First-principles data

Crystal; Space group; Case; Method; Remark; Highest zone-center phonon frequency [cm⁻¹]; expt.
WAl₅; R32; -; PBEsol; without LO-TO splitting; 405; -
VGa; Cmcm; +1.5% biaxial strain in the (001) plane; PBEsol; without LO-TO splitting; 308; -
ZrVAl₂; I4/mmm; -; PET-MAD-S 1.6 (machine-learned potential); without LO-TO splitting; 317; -
Ga2NSb; Pmc21; +1.2% uniaxial strain along [100]; PET-OMat-S (machine-learned potential); without LO-TO splitting; 505; -
TaWNb₄; Cmmm; -; PET-OMat-S (machine-learned potential); without LO-TO splitting; 194; -
Au₃In₄; R-3m; -; PBEsol; without LO-TO splitting; 134; -
Mg₂PbSiSb₄; I-4; -; r2SCAN; without LO-TO splitting; 327; -
Hg2PbGeP4; I-4; -; LDA; without LO-TO splitting; 355; -
NbNi₂Cu; P4/mmm; -; HISS; without LO-TO splitting; 233; -
ordered AlP₀.₅As₀.₃₇₅Sb₀.₁₂₅; P3m1; -2.25% uniaxial strain along [11-20], other dimensions held; SevenNet-0 (machine-learned potential); without LO-TO splitting; 425; -
HfTiO4; I41/amd; -; PBEsol; without LO-TO splitting; 915; -
TiZnIn₂; P4/mmm; -; PET-OMAD-S (machine-learned potential); without LO-TO splitting; 233; -
SrHgSi; P6₃/mmc; -; HSE06; without LO-TO splitting; 261; -
Ta3CuZn2; P4/mmm; -; HSE06; without LO-TO splitting; 229; -
magnesium oxide; R3m; -; PBEsol; without LO-TO splitting; 636; MgO (rocksalt, Fm-3m): highest zone-centre phonon = 396 cm⁻¹ (single crystal, 300 K, infrared spectroscopic ellipsometry)
Sc₃NbN₄; Cmmm; -; PBEsol; without LO-TO splitting; 613; -
Ti₃Se₅Te; P3m1; -; r2SCAN+D3(BJ); without LO-TO splitting; 322; -
spinel MgV₂O₄; Fd-3m; -0.8% uniaxial strain along [001]; SevenNet-0 (machine-learned potential); "not the ground state; without LO-TO splitting"; 587; -
fluorite-type PtIn₂; -; +4.5% shear strain between [110] and [001]; PBEsol; without LO-TO splitting; 145; -
germanium disulfide; I-42d; -1.5% biaxial strain in the (001) plane; LDA; "doubtful: it relaxed to a cell whose proportions differ from the given one's by over 8%; without LO-TO splitting"; 402; -
Ti₃C₂As; P6₃/mmc; -; PBEsol; without LO-TO splitting; 650; -
MgTi₂Cu₃; P4/mmm; on the lattice of MgTi2Pd3; r2SCAN; without LO-TO splitting; 219; -
SrLu2S2H4; I4/mmm; -; SOGGA; without LO-TO splitting; 1084; -
ordered In₀.₂₅Al₀.₇₅P₀.₇₅As₀.₂₅; P3m1; -; GFN1-xTB (tight binding); without LO-TO splitting; 418; -
beta-Cu2HgI4; I-42m; +1.5% uniaxial strain along [001]; HSE06; without LO-TO splitting; 128; -
Mg₃Nb₂O₈; C2/m; -1.5% uniaxial strain along [001]; HSE06; without LO-TO splitting; 876; -
InCu; P6₃/mmc; at 20 GPa; SOGGA; without LO-TO splitting; 338; -
iron chromium sulfide; C2/m; -1.6% biaxial strain in the (001) plane; SevenNet-0 (machine-learned potential); without LO-TO splitting; 430; unstrained FeCr2S4 (cubic spinel, Fd-3m): highest zone-centre phonon = 380 cm⁻¹ (single crystal, FIR reflectivity)
ZrTeS₄; P2/m; +1.8% shear strain between [100] and [010]; HSE06+D3; without LO-TO splitting; 328; -
InSbGeS4; R3m; -; r2SCAN+rVV10; without LO-TO splitting; 296; -
ScLaAl2Si2; P-3m1; -; PET-OMAD-S (machine-learned potential); without LO-TO splitting; 434; -
Te2Se; P63mc; +3% uniaxial strain along [1-100]; PET-OMat-S+D3(BJ) (machine-learned potential); without LO-TO splitting; 204; -